Simulation summary

| Crystal | Space group | Case | measured | Theory | Remark | Result |
|---|---|---|---|---|---|---|
| Y4ZnC2Bi | P-6m2 | - | - | MACE-MPA-0 (machine-learned potential) | - | shear modulus (Hill average) 33.25 GPa; Young's modulus (Hill average) 86.14 GPa; elastic constant C11 134.0 GPa; elastic constant C12 60.00 GPa; elastic constant C13 35.63 GPa; elastic constant C33 109.6 GPa |
| Co2NiCu3 | P3m1, trigonal | (11-20) slab, 3.7 Å film | - | vdW-DF-cx | - | work function 4.37 eV |
| TiVGe | I4/mmm, tetragonal | (001) slab, 13.8 Å film | - | PBEsol | - | surface energy 1.86 J/m² |
| SrZn2AlSi | I4mm | (100) surface, 10.6 Å film | - | HSE06 | - | work function 3.53 eV |
| Ba2NiO4 | I4/mmm, tetragonal | (001) slab, 19.3 Å film | - | PBEsol | - | surface energy 0.28 J/m² |
| Ga3Al2PAs4 | Cm, monoclinic | (010) slab, 8.0 Å film | - | TM | - | electron affinity 4.12 eV |
| VNi2Ge | - | (010) film, about 8 Å thick (on the ordered crystal's own axes), with Pt for the outermost Ni | - | rev-vdW-DF2 | - | density of states within about 0.2 eV of the Fermi level 0.742 states/eV per atom |
| Sn4PtS8Se2 | P3m1 | Sb substituting for Sn (site 2 of 4), 8.33% Sb | - | r²SCAN+D3(BJ) | - | lattice constant a 3.673 Å; lattice constant c 29.27 Å; mean distance from the doped site to its 6 nearest neighbours 2.627 Å; change in volume per atom 0.323 % |
| Fe12Pd3Pt | Im-3m, cubic | - | - | PBEsol+DMFT | - | largest lasting moment of a d shell in the paramagnet 2.090 μB; largest instantaneous moment of a d shell 2.536 μB |
| SnZrS3 | Pnma | - | band gap = 1.16 eV (powder, optical measurement) | LDA | - | calculated smallest direct gap 0.957 eV |
| Ca2LaNbO6 | C2/m, monoclinic | - | - | HSE06 | - | volume 14.2 Å³ per atom |
| Pb8Sn4S9BrSe2 | P1, triclinic | middle pair | - | HSE06 | - | calculated widest gap near the Fermi level 0.263 eV; calculated gap between filled and empty levels 0.000 eV |
| LiAc2FeO6 | Fm-3m, cubic | - | - | TASK | not the ground state | largest spin moment on one atom 2.807 μB |
| scheelite-type BaWO4 | - | substitutional Hf impurity at the W site, 1 in 4 | - | r²SCAN+rVV10 | - | net spin moment of the cell 2 μB; largest spin moment on one atom 0.673 μB |
| monazite-type SrSeO4 | - | (001) slab, 3.5 Å film | - | HSE06 | - | mean distance to the nearest neighbour 1.781 Å; distance between the film's outermost nuclei 3.141 Å; shortest distance between two atoms 1.631 Å |
| Ba4In2O | I4_1/amd, tetragonal | - | - | PBEsol | - | lowest optical phonon at the zone centre (negative if imaginary) 30.08 cm⁻¹ |
| orthorhombic Sb2S3 | - | substitutional Pd impurity at the Sb site (5-fold site), 1 in 16 | - | rVV10 | - | net spin moment of the cell 1 μB; largest spin moment on one atom 0.338 μB |
| MgZnTe2 | I-42d | (110) surface, 6.7 Å film | - | r²SCAN+rVV10 | - | calculated smallest direct gap 2.455 eV |
| Y2NiP | Amm2, orthorhombic | - | - | MGGAC | - | density of states within about 0.2 eV of the Fermi level 0.648 states/eV per atom; mean Fermi velocity 2.721 10⁵ m/s |
| MgHf5Ir6 | C2/m, monoclinic | substitutional Ru impurity at the Ir site (next to 6 Hf, 4 Ir and 2 Mg), 1 in 12 | - | r²SCAN+rVV10 | - | substitution energy 0.29 eV |
| WO2 | Pbcn, orthorhombic | - | - | OFR2 | - | density of states within about 0.4 eV of the Fermi level 0.289 states/eV per atom |
| SrY4Se5 | R-3m, rhombohedral | neutral Y monovacancy (site 1 of 2), 30-atom cell, from the pure elements | - | HSE06 | doubtful: it includes the strain energy of another functional's geometry | defect formation energy 0.62 eV |
| Mn3PtS8 | R-3m, rhombohedral | sheet, 1 layer | - | HISS | - | net moment 0.75 μB per atom |
| LiSr2Fe2N3 | C2/c, monoclinic | neutral Sr monovacancy, 32-atom cell | - | PBEsol | - | mean outward shift of the defect site's first shell of neighbours 0.140 Å; largest shift of a host atom 0.567 Å |